Q: What does DFT-HSE06 give for a substitutional Y impurity at the Lu site (YLu) in strontium lutetium copper selenide SrLuCuSe3 [Cmcm] (1 in 6)?
A: The computed widest gap in the density of states around EF is 1.983 eV and the computed E_LUMO − E_HOMO is 1.983 eV.

Q: What does HSE06+D3(BJ) give for a substitutional Pd impurity at the Sn site (PdSn) (site 2 of 2) in tin sulfide SnS2 [R-3m] (1 in 12)?
A: The computed widest gap in the density of states around EF is 1.732 eV and the computed E_LUMO − E_HOMO is 1.732 eV.
In the lab, undoped SnS2 (hexagonal, P-3m1) shows a band gap of 2.3 eV.

Q: What does RS-DDH give for a substitutional Ga impurity at the Cd site (GaCd) in RuCd2C6N6 [P-31m] (1 in 6)?
A: The computed widest gap in the density of states around EF is 2.464 eV, the computed E_LUMO − E_HOMO is 1.774 eV, the total magnetization of the cell is 1 μ_B and the maximum local spin moment is 0.279 μ_B.

Task: estimate the DFT-HSE06 result for Te substituting for Cu in chalcopyrite CuInS2 [I-42d] (1 in 8) (remark: doubtful: a missing or small moment may come from starting with too little spin, or none).
Answer: computed widest gap in the density of states around EF 0.795 eV and computed E_LUMO − E_HOMO 0.000 eV
Experimentally, undoped CuInS2 (chalcopyrite, I-42d) has a band gap of 1.55 eV (single crystal, optical absorption).

Task: estimate the DFT-r2SCAN result for a substitutional Te impurity at the P site (TeP) in Hg2SnSiP4 [I-4] (1 in 16).
Answer: computed widest gap in the density of states around EF 0.618 eV and computed E_LUMO − E_HOMO 0.000 eV

Task: estimate the DD-RSH-CAM result for ordered Ge0.375Si0.625 [P-4m2].
Answer: computed widest gap in the density of states around EF 0.940 eV and computed E_LUMO − E_HOMO 0.940 eV

Q: What does DFT-r2SCAN give for Sn substituting for Ta in MgTa2O6 [P42/mnm] (1 in 8)?
A: The computed widest gap in the density of states around EF is 3.613 eV and the computed E_LUMO − E_HOMO is 0.000 eV.
In the lab, MgTa2O6 (P42/mnm) shows an optical gap of 4.28 eV (at an unstated temperature, from the absorption edge in transmission, on a single crystal).

Task: estimate the DFT-HSE06 result for intermetallic FeAl2 [Fddd].
Answer: computed widest gap in the density of states around EF 0.790 eV and computed E_LUMO − E_HOMO 0.790 eV

Task: estimate the SOGGA11-X result for the barium hafnium iron oxide Ba3HfFe2O9 [P-3m1] (remark: doubtful).
Answer: computed widest gap in the density of states around EF 0.933 eV and computed E_LUMO − E_HOMO 0.933 eV

Q: What does HSEsol give for K3Ta2FeO9 [P-3m1]?
A: The computed widest gap in the density of states around EF is 1.331 eV, the computed E_LUMO − E_HOMO is 1.331 eV and the maximum local spin moment is 2.747 μ_B.

Q: What does CAM-B3LYP give for a neutral missing Ga atom (VGa) (site 1 of 3) in Ga3BN3P [P3m1] (32-atom cell) (remark: doubtful: the moment doesn't fit the electron count, so bands are partly filled on this k-mesh)?
A: The computed widest gap in the density of states around EF is 0.600 eV, the computed E_LUMO − E_HOMO is 0.000 eV, the total magnetization of the cell is 2 μ_B and the maximum local spin moment is 0.487 μ_B.

Q: What does GW (G0W0 from PBEsol) give for Te substituting for Hf in cubic Hf3N4 [I-43d] (1 in 24)?
A: The computed widest gap in the density of states around EF is 1.566 eV and the computed E_LUMO − E_HOMO is 1.566 eV.
In the lab, undoped Hf3N4 (cubic (c-Hf3N4), I-43d) shows a band gap of 1.8 eV.

Q: What does EV93 give for a substitutional As impurity at the Hg site (AsHg) in cinnabar (HgS) (16.7% As) (remark: doubtful)?
A: The computed widest gap in the density of states around EF is 0.575 eV.
When undoped HgS (P3121) is measured, the band gap is 2.1 eV (red form).

Task: estimate the DFT-HSE06 result for a substitutional Ge impurity at the Si site (GeSi) in MgCu2SiTe4 [I-42m] (1 in 4).
Answer: computed widest gap in the density of states around EF 1.164 eV and computed E_LUMO − E_HOMO 1.164 eV

Q: What does DD-RSH-CAM give for the lead cadmium iodide PbCdI4 [C2/m]?
A: The computed widest gap in the density of states around EF is 3.441 eV and the computed E_LUMO − E_HOMO is 3.441 eV.

Task: estimate the DFT-HSE06 result for a neutral missing Te atom (VTe) in LiCa2NTe [P4/mmm] (30-atom cell).
Answer: computed widest gap in the density of states around EF 0.771 eV and computed E_LUMO − E_HOMO 0.771 eV